Simulation summary

[r2SCAN+D3(BJ)-ATM] YZr4O9 (P1), V_O^× center (site 9 of 9), 28 atoms/cell: DOS near EF (about ±0.4 eV) = 0.112 states/eV per atom
[TASK] ordered CdS0.75Se0.25 (P-4m2), V_Cd^× center (next to 2 S and 2 Se), 32 atoms/cell (remark: doubtful: the moment doesn't fit the electron count, so bands are partly filled on this k-mesh): net spin magnetic moment per cell = 0.768 Bohr magnetons, maximum atom-resolved spin moment = 0.193 Bohr magnetons
[DFT (PBEsol)] Ca4Ru4BC3 (I4mm): DOS near EF (about ±0.4 eV) = 0.531 states/eV per atom, polycrystalline shear modulus in the Voigt-Reuss-Hill approximation = 40.08 GPa, Young's modulus (Voigt–Reuss–Hill average) = 97.44 GPa, max. Γ phonon freq. (computed cell) = 604.6 1/cm, energy relative to the composition-weighted average of CaRuB and CaRuC in their P4/nmm forms = -9.948 meV per atom, polycrystalline longitudinal sound velocity = 4.951 km s⁻¹
[DFT (PBEsol)] CsAuZnTe2 (C2/m), Ga_Zn center, 1 in every 6 substituted: calculated largest eigenvalue gap in the neighborhood of the Fermi level = 0.577 eV, calculated electronic gap between occupied and empty levels = 0.000 eV
[PET-OMAD-S (machine-learned potential)] tellurium(010) surface (P212121), t_film = 8.5 Å: surface energy per unit area = 0.14 J/m2
[TM] CaAu2Si2(100) surface (I4/mmm), t_film = 10.8 Å: calculated band gap = 0.00 eV
[r2SCAN+rVV10] Rh7Ni2 (P-31m), Co_Ni center, 1 in every 6 substituted: substitution energy = -0.05 eV
[B3LYP] NaSr2RuO6 (P21/c), neutral Sr-on-Na antisite, 40-atom cell (remark: doubtful): calculated largest eigenvalue gap in the neighborhood of the Fermi level = 0.763 eV
[PBEsol+D3] perovskite bismuth indate(100) surface (Pna21), t_film = 6.0 Å: electron affinity χ = 3.61 eV
[r2SCAN+SOC] CrAl8 (I4/mmm): magnetization M = 0.35 μ_B/atom
[PET-OMat-S (machine-learned potential)] Na2SrO2 (P-3m1), Y_Sr center, 1 in every 6 substituted: substitution energy = -0.79 eV
[DFT (r2SCAN)] Sc2Te3 (P-1): calculated largest eigenvalue gap in the neighborhood of the Fermi level = 0.570 eV, calculated electronic gap between occupied and empty levels = 0.570 eV
[optB86b-vdW] Zr3HfTi2Ge2P (Amm2) (remark: doubtful: it includes the strain energy of another functional's geometry): formation energy = -0.93 eV per atom
[HSE03] Fe6PdNi5 (Cmmm): maximum atom-resolved spin moment = 3.241 Bohr magnetons
[DFT (LDA)] Hf5W (Cmmm): cell volume per atom = 19.8 Å^3/atom
[BEEF-vdW] Pd5Ni(110) surface (P4/mmm), t_film = 3.8 Å: electron work function = 5.28 eV
[hybrid DFT (HSE06)] ReSi5N8 (P1), well-separated dopants: calculated largest eigenvalue gap in the neighborhood of the Fermi level = 1.473 eV, calculated electronic gap between occupied and empty levels = 1.473 eV, net spin magnetic moment per cell = 2 Bohr magnetons, maximum atom-resolved spin moment = 0.501 Bohr magnetons
[PET-OMat-S (machine-learned potential)] Cd5ZnSe3Te3 (P3m1), V_Se^× center (site 2 of 3), 36-atom supercell, elemental reference states: defect formation enthalpy ΔHf = 3.13 eV
[hybrid DFT (HSE06)] CsClF2(010) surface (C2/m), t_film = 12.1 Å: calculated direct band gap = 5.452 eV
[DFT (r2SCAN)] B2 ScZn(110) surface (Pm-3m), t_film = 14.0 Å: surface energy per unit area = 1.46 J/m2
[N12] RuRhNiAl3 (P4mm): stiffness matrix element C33 = 338.8 GPa, stiffness matrix element C44 = 122.5 GPa, Poisson's ratio (Voigt–Reuss–Hill average) = 0.261
[DFT (r2SCAN)] YRh3P (I4mm), Co_Rh center (12-fold site), 1 in every 15 substituted: substitution energy = 1.04 eV
[DFT (r2SCAN)] Ac2Cu2O5(110) surface (C2/m), t_film = 7.8 Å: ionization potential = 3.47 eV
[hybrid DFT (HSE06)] NaCuZrS3 (Cmcm), Co_Cu center, 1 in every 6 substituted: calculated largest eigenvalue gap in the neighborhood of the Fermi level = 1.320 eV, calculated electronic gap between occupied and empty levels = 1.320 eV, net spin magnetic moment per cell = 2 Bohr magnetons, maximum atom-resolved spin moment = 1.924 Bohr magnetons; vs expt.: undoped NaCuZrS3 (Cmcm): band gap = 1.4 eV (powder, diffuse reflectance)